Computed values

[r2SCAN] CuAu in Cmmm: mean atomic volume = 14.5 Å^3/atom; vs experiment: CuAu (P4/mmm): volume = 14.39 Å³/atom (diffraction)